crystal; space group; experimental value; theory; result
MoSSe; P3m1; MoSSe (P3m1): a = 3.25 Å (film, 1 layer, 13 K, STM height profile); PBE+D3(BJ); "a 3.211 Å; lattice constant c 24.80 Å; density 6.209 g/cm3; mean nearest-neighbor separation 2.454 Å; shortest bond length from S to its first coordination sphere 2.404 Å; maximum distance from S to its first-shell neighbors 2.414 Å"
AlB5N6; Amm2; -; PBE+D3(BJ); "a 6.652 Å; unit-cell edge length b 2.588 Å; lattice constant c 13.75 Å; density 2.316 g/cm3; mean nearest-neighbor separation 1.474 Å"
AgFeOS; R3m; -; DFT-PBE; "a 3.056 Å; lattice constant c 20.02 Å; density 6.515 g/cm3; mean nearest-neighbor separation 2.246 Å"
CdI2-type MgI2; P-3m1; a = 4.14, c = 6.9 Å (CdI2 type), density = 4.43 g/cm³ (298 K); PBE+D3(BJ); "a 4.121 Å; lattice constant c 6.826 Å; density 4.600 g/cm3; mean nearest-neighbor separation 2.911 Å; shortest bond length from I to its first coordination sphere 2.911 Å; maximum distance from I to its first-shell neighbors 2.911 Å"